Simulation summary

B3LYP run on FeSi-type osmium monosilicide finished: calculated min. direct gap = 1.52 eV; vs experiment: band gap 0.34 eV (cubic)
revTPSS run on perovskite potassium zinc fluoride (space group Pm3̄m) finished: C33 = 135 GPa, C44 = 32.9 GPa, C66 = 32.9 GPa; vs experiment: C44 38.1 GPa
r²SCAN with spin-orbit coupling run on Bi12TiO20 (space group I23), on the r2SCAN structure finished: calculated E_gap = 2.57 eV; vs experiment: band gap 3.1 eV (sillenite, single crystal)
PBE run on Cs₂P₂Se₆Sn (space group P2₁/c) finished: volume per atom = 36.1 Å^3/atom; vs experiment: volume 32.97 Å³/atom (293 K, diffraction)
B3LYP run on cubic BTO (space group Pm3̄m) finished: lattice parameter along the a axis = 4.018 Å; vs experiment: a = 4.006 Å (diffraction)
r²SCAN0 run on Au₂Ge₂La (space group I4/mmm) finished: heat of formation = -0.70 eV per atom
HSE06 run on Au₂Lu (space group I4/mmm) finished: volume per atom = 20.1 Å^3/atom
r2SCAN run on EuSe2 (space group I4/mcm) finished: m_spin(Eu) = 6.78 μ_B
r²SCAN+D4 run on cementite (iron carbide) finished: lattice parameter along the a axis = 5.159 Å, length of lattice vector b = 6.526 Å, length of lattice vector c = 4.531 Å; vs experiment: a = 5.085, b = 6.736, c = 4.514 Å (4 K, diffraction, on the paper's own axes)
HSE06 run on daubréelite (iron chromium sulfide) finished: magnetization M = 0.29 μB/atom; vs experiment: saturation moment per atom 0.2686 μB (normal spinel, single crystal, 4.2 K, SQUID magnetometry)
HISS run on K₂Mn(SO₄)₂·2H₂O (space group P1̄), lattice parameters and atomic positions from r2SCAN+U finished: calculated min. direct gap = 7.18 eV
PBE+D3 run on gamma'-molybdenum monocarbide finished: bulk modulus B_0 = 350 GPa
rVV10 run on B2 rhodium aluminide finished: heat of formation = -1.04 eV per atom; vs experiment: formation enthalpy -212.7 kJ/mol (powder, direct synthesis calorimetry)
r²SCAN0 run on BaMn2As2 (space group I4/mmm) finished: volume per atom = 24.5 Å^3/atom
HSEsol run on PbF2 (space group Fm-3m) finished: calculated E_gap = 5.60 eV; vs experiment: band gap 5.84 eV (298 K, reflectance)
optB88-vdW run on Pb3Bi2S6 (space group Cmcm) finished: heat of formation = -0.54 eV per atom
SCAN run on fcc aluminum finished: sound velocity, longitudinal = 6.28 km/s, shear sound velocity = 2.82 km/s, characteristic Debye temperature Θ = 376 K; vs experiment: longitudinal speed of sound 6.38 km/s, transverse speed of sound 3100 m/s (fcc, 293 K), Debye temperature 428 K (referred to 0 K)
r²SCANh run on scheelite-type PWO (space group I4₁/a) finished: C33 = 101 GPa, C44 = 25.9 GPa, C66 = 41.5 GPa
PBE0 run on BiErO₉W₂ (space group Pnma) finished: heat of formation = -2.34 eV per atom
B3LYP run on gillespite I (BaFeO₁₀Si₄) finished: calculated E_gap = 4.59 eV
revPBE+D3 run on Na₂O₂ (sodium peroxide) (space group P6̄2m) finished: heat of formation = -1.15 eV per atom; vs experiment: formation enthalpy -510.9 kJ/mol (298 K)
MS2 run on 211 MAX phase AlCTa₂ (remark: without LO-TO splitting) finished: top zone-centre optical mode = 685 1/cm
HSEsol run on filled skutterudite CeFe₄P₁₂ finished: m_spin(Ce) = 0.72 μ_B
HSE06+D3 run on HgIn2Se4 (space group I-4) finished: volume per atom = 27.5 Å^3/atom; vs experiment: volume 28.00 Å³/atom (diffraction)
RPBE run on Fe₃Y (space group R3̄m) finished: volume per atom = 15.9 Å^3/atom
PBE+D3 run on NaNO₂ (sodium nitrite) (space group Imm2) finished: heat of formation = -0.94 eV per atom; vs experiment: formation enthalpy -359 kJ/mol (rhombic, 298 K)
r2SCAN run on BiTeCl (bismuth tellurochloride) (space group P6₃mc) finished: heat of formation = -0.70 eV per atom; vs experiment: formation enthalpy -0.571 eV per atom (give or take 0.023, at 298 K, from vapour pressures)
PBE+D3 run on NdB₆ (neodymium hexaboride) (space group Pm3̄m) finished: volume per atom = 9.9 Å^3/atom; vs experiment: volume 10.05 Å³/atom (diffraction)
B3LYP run on Cs₂HgCl₄ (cesium tetrachloromercurate) (space group Pnma) finished: lattice parameter along the a axis = 10.103 Å, length of lattice vector b = 7.967 Å, length of lattice vector c = 14.409 Å; vs experiment: a = 9.814, b = 7.602, c = 13.42 Å (295 K, diffraction, on the paper's own axes)
HSE06 run on rutile-type ruthenium(IV) oxide finished: calculated min. direct gap = 0.65 eV
BLYP run on CsCl-type LuPd finished: volume per atom = 21.3 Å^3/atom; vs experiment: volume 19.91 Å³/atom (diffraction)
B3LYP run on Lu5Sn3 (space group P63/mcm) finished: lattice parameter along the a axis = 8.813 Å, length of lattice vector c = 6.479 Å